First-principles data

Experimentally, unstrained SiC (3C, F-43m) has a refractive index of 2.64 (at 620 nm, 293 K). Experimentally, unstrained SiC (6-layer polytype, P63mc) has a size of the birefringence of 0.043 (at 589 nm, Thibault's sodium-light value). Experimentally, unstrained SiC (F-43m) has an electronic permittivity of 6.52. With PBE+D3(BJ), we obtain for 3C-SiC (space group F-43m) (+0.5% biaxial strain in the (001) plane) an ε_∞ (isotropic average) of 6.963, a mean long-wavelength refractive index of 2.639 and an optical birefringence (extraordinary minus ordinary) of -0.006. Experiment gives unstrained RbBr (Fm-3m) an electronic permittivity of 2.3 (square of refractive index) and a refractive index of 1.56 (at 488 nm). With LDA, we obtain for RbBr (space group Pm-3m) ((001)-plane biaxial strain: +1%) an ε_∞ (isotropic average) of 3.143, a mean long-wavelength refractive index of 1.773 and an optical birefringence (extraordinary minus ordinary) of -0.003. In the lab, SrTiO3 (Pm-3m) at ambient pressure shows an electronic permittivity of 6.2 (from n squared). In the lab, SrTiO3 (phase not stated) at ambient pressure shows a refractive index of 2.38 (4.2 to 300 K) and a size of the birefringence of 0.0024 (single crystal, fully 18O-substituted, approximate low-temperature maximum, under 1.40 kV/cm along [110], rotating analyzer). Calculations on SrTiO3 (space group P4mm) (under 1.5 GPa pressure) with PBEsol yield an ε_∞ (isotropic average) of 6.317, a mean long-wavelength refractive index of 2.513 and an optical birefringence (extraordinary minus ordinary) of -0.008. Calculations on YInN2 (space group P3m1) with PBEsol yield an ε_∞ (isotropic average) of 9.496 and a mean long-wavelength refractive index of 3.082. Experimentally, AlN (F-43m) has an electronic permittivity of 4.2 (zinc blende). Experimentally, AlN (phase not stated) has a refractive index of 2.2 (single crystal, approximate, nearly constant over 400-600 nm). Calculations on 3C-AlN with PBE yield an ε_∞ (isotropic average) of 4.582, a mean long-wavelength refractive index of 2.140 and an optical birefringence (extraordinary minus ordinary) of 0.000. Calculations on ordered Ge0.5Si0.5O2 (space group C2221) with PBE yield an ε_∞ (isotropic average) of 2.534 and a mean long-wavelength refractive index of 1.592. Calculations on elpasolite Cs2AgInCl6 with PBEsol (remark: doubtful) yield an ε_∞ (isotropic average) of 3.993 and a mean long-wavelength refractive index of 1.998. Calculations on YIn2N3 (space group P-3m1) with PBE (remark: doubtful) yield an ε_∞ (isotropic average) of 10.00 and a mean long-wavelength refractive index of 3.163.